Crystal, Space group, System, Method, Result, measured
rock-salt indium nitride, "Fm-3m, No. 225", -, revPBE, cell volume per atom 13.2 Å³/atom, InN (P63mc): volume = 15.39 Å³/atom (diffraction)
Cu6WTa, "P-6m2, No. 187", -, DFT-PBEsol, calculated VBM–CBM gap 0.00 eV, -
SnMgAu2Y2, "P3m1, No. 156", -, revPBE, calculated VBM–CBM gap 0.00 eV, -
AlGa3N4, "P3m1, No. 156", -0.5% biaxial strain parallel to (0001), DFT (LDA), hole eff. mass (directional harmonic avg.) 0.561 m0; strain energy 0.851 meV/atom; average in-plane stress (tensile positive) -2.350 GPa, -
ScBN2, Pmm2, -, rev-vdW-DF2, density ρ 3.407 g/cm3; mean nearest-neighbour (NN) spacing 1.618 Å; a-axis lattice constant 2.769 Å; unit-cell edge length b 5.119 Å; length of lattice vector c 5.761 Å; average distance from the Sc site to its 3 nearest neighbors 2.034 Å, -
bismuth sulfide, -, "two-dimensional (2D) nanosheet, uniaxial Δa/a_0 = +6% at fixed transverse dimensions, with a the shortest lattice vector", DFT (LDA), electron effective mass m* 0.13 m0, -
ZnPb3S2Se2, "Cm, No. 8", -, MACE-MPA-0 (machine-learned potential), cell volume per atom 33.0 Å³/atom, -
SnTiSe4, "P-3m1, No. 164", +1% biaxial strain parallel to (0001), DFT (LDA), cell volume per atom 22.8 Å³/atom, -